DFT results

[PET-MAD-S 1.6 (machine-learned potential)] Sn₂GeSi (space group #25): formation energy = 0.12 eV/atom
[GGA-PBEsol] SnNbBa₂O₆ (space group #123), biaxially strained by -2.25% in the (001) plane (remark: doubtful): lattice constant c = 8.403 Å, shortest distance from O to its first shell of neighbours = 2.027 Å, longest distance from O to its first shell of neighbours = 2.166 Å, strain normal to the (001) plane = 1.000 %
[r²SCAN] NiAs-type MoN (space group P63/mmc): volume = 10.1 Å³/atom [lab value: MoN (P63mc): volume = 10.01 Å³/atom (diffraction)]
[WC] ZrVSi2 (space group Pmc21), on the lattice of ZrTiSi2: density of states within about 0.2 eV of the Fermi level = 0.701 states/eV per atom
[PET-OMat-S (machine-learned potential)] Ni₃PdGe₄ (space group #6) (remark: without LO-TO splitting): highest zone-center phonon = 263 cm-1
[r²SCAN] Pb₃Se₂Te (space group #164), biaxially strained by +0.75% in the (0001) plane: volume = 31.2 Å³/atom
[HSE06@PBE] PbSn3O4, sheet (remark: doubtful): electron affinity = 1.75 eV
[GGA-PBE] Au₃KS₂ (space group #12), biaxially strained by -1.5% in the (001) plane (remark: doubtful): hole mass (harmonic mean over directions) = 0.348 m_e
[GGA-PBE] Al₃Ru₂Nb₃ (space group #25): density of states within about 0.2 eV of the Fermi level = 0.597 states/eV per atom
[BLYP] BiRbO₂ (space group #166): volume = 19.9 Å³/atom
[GFN1-xTB (tight binding)] NbTi₄N₅ (space group #12): shear modulus (Hill average) = 120.7 GPa, Young's modulus (Hill average) = 309.6 GPa, Poisson's ratio (Hill average) = 0.283, longitudinal speed of sound in a polycrystal = 7.612 km/s, transverse speed of sound in a polycrystal = 4.190 km/s, elastic Debye temperature = 679.6 K
[GGA-PBE] HoNiB4 (space group I4/mmm): formation energy = -0.58 eV/atom
[HSE06@PBE] Na2Si2Se5 (space group Cmcm), -2.25% biaxial strain in the (100) plane, other dimensions held: calculated band gap = 3.39 eV
[SevenNet-0 (machine-learned potential)] SrSi2 (space group P4132) (remark: without LO-TO splitting): highest zone-center phonon = 323 cm-1
[GGA-PBE] Ni₂CuFe₄ (space group #166): volume = 11.8 Å³/atom
[GGA-PBE] NiK₅P₂ (space group #194): magnetic moment = 0.13 μB/atom